Computed values

## AlB2-type ScB2 in P6/mmm, at 6 GPa
GGA-PBEsol results
volume: 9.6 Å³ per atom
experimental value: ScB2 (P6/mmm) at ambient pressure: volume = 10.08 Å³/atom (diffraction)

## Pt₃NiGe₂Si₂ in Pm
r²SCAN results
volume: 15.0 Å³ per atom

## intermetallic TaW₃ in Ama2
r²SCAN+rVV10 results
volume: 16.6 Å³ per atom

## In4P3As in R-3m
r²SCAN results
volume: 21.3 Å³ per atom